Calculated properties

| Compound | Symmetry | System | Method | Remark | Result | measured |
|---|---|---|---|---|---|---|
| InLiOTe | #25 | ε_biax = -2.25% in the (001) plane, all other strains zero | PBE | - | lowest optical phonon frequency at Γ (imaginary shown as negative) 57.99 cm^-1 | - |
| HgI | #225 | - | rev-vdW-DF2 | - | N(E) within ~0.2 eV of E_F 0.626 states/eV per atom; mean Fermi speed 6.502 10⁵ m/s; ΔE (vs. I4/mmm phase) 145.6 meV/atom | - |
| Cu3MgO4 | #8 | - | PBE | - | cell volume per atom 12 Å³ per atom | - |
| CdSnO2 | #99 | 3 GPa | LDA | - | calculated lowest direct bandgap 1.018 eV | - |
| GaN | - | (0001) biaxial strain, ε = -2% | PBE | - | strain perpendicular to the (0001) plane 0.909 % | - |
| Sn2AuPd | #164 | -1% [0001] uniaxial strain | PBE | - | cell volume per atom 22 Å³ per atom | - |
| cubic SrRuO3 | Pm-3m | - | PBEsol | - | cell volume per atom 12 Å³ per atom | SrRuO3 (Pnma): volume 12.08 Å³/atom (diffraction) |
| GaBN2 | #189 | 1 GPa | rev-vdW-DF2 | - | m_e* 0.37 m0 | - |
| Ti4HfS3Se7 | #156 | (0001) biaxial strain, ε = -1.2% | r2SCAN+D3(BJ) | - | unit-cell parameter a 3.503 Å; unit-cell parameter c 30.02 Å; ρ_calc 5.304 g/cm^3; average nearest-neighbor distance 2.509 Å; shortest Ti–X distance (X in the first shell) 2.415 Å; longest Ti–neighbour distance in the first coordination sphere 2.563 Å | - |
| 2H-GeC | - | initial structure: wurtzite | PBEsol | - | ΔE (vs. P63mc phase) 2.98 meV/atom | - |
| KBiHf2O6 | Amm2 | at 15 GPa | B3LYP | - | calculated band gap 5.6 eV | - |
| AlInO3 | #148 | - | MACE-MPA-0 (machine-learned potential) | - | C44 80.48 GPa; ν_H 0.295; polycrystalline P-wave velocity 7.221 km/s; polycrystalline shear wave velocity 3.891 km/s; Debye temperature from elastic constants 584.9 K | - |
| NbW2MoSe8 | Pmm2 | -1% uniaxial strain along [001] | GFN1-xTB (tight binding) | - | cell volume per atom 19 Å³ per atom | - |
| Al4As3Sb | #38 | - | PBE | - | directional harmonic mean hole mass ⟨1/m_h*⟩⁻¹ 0.212 m0; polycrystalline shear modulus in the Voigt-Reuss-Hill approximation 36.22 GPa; Young's modulus (Voigt–Reuss–Hill average) 90.84 GPa; ν_H 0.254; Vickers hardness (empirical model) 5.469 GPa | - |
| Cu3Co | #47 | - | MEAM (force field) | - | cell volume per atom 12 Å³ per atom | - |
| AlGaIn2O6 | #146 | - | SevenNet-0 (machine-learned potential) | without LO-TO splitting | ω_max(Γ) 626 cm^-1 | - |
| ZrHf5N6 | #187 | 8 GPa | r2SCAN | - | cell volume per atom 11 Å³ per atom | - |
| Zn2CdO3 | #119 | (001) biaxial strain, ε = -0.75% | PBEsol | without LO-TO splitting | ω_max(Γ) 518 cm^-1 | - |
| Ge2SnSiO8 | #71 | (010) biaxial strain, ε = -0.8% | PBEsol | - | unit-cell parameter a 5.803 Å; b-axis lattice constant 6.277 Å; unit-cell parameter c 6.336 Å; ρ_calc 6.045 g/cm^3; average nearest-neighbor distance 1.842 Å; shortest Sn–X distance (X in the first shell) 1.985 Å | - |
| tetragonal Ni2BaAs2 | - | - | PBE | - | cell volume per atom 20 Å³ per atom | - |
| alpha-quartz SiO2 | P3221 | - | PET-MAD-S 1.6 (machine-learned potential) | - | cell volume per atom 13 Å³ per atom | volume 12.58 Å³/atom (diffraction) |
| cubic ZrN | - | +1% [001] uniaxial strain | PBEsol | - | cell volume per atom 12 Å³ per atom | unstrained ZrN (Fm-3m): volume 11.99 Å³/atom (diffraction) |
| NbAgO3 | #63 | -1% [001] uniaxial strain | PBEsol | - | cell volume per atom 12 Å³ per atom | unstrained NbAgO3 (Pbcm): volume 12.15 Å³/atom (292 K, diffraction) |
| GeSi2N4 | P21/m | +1% uniaxial strain along [001] | PBE | - | directional harmonic mean hole mass ⟨1/m_h*⟩⁻¹ 1.183 m0; strain energy per atom 0.958 meV/atom; stress along the uniaxial loading direction (positive for tension) 2.841 GPa | - |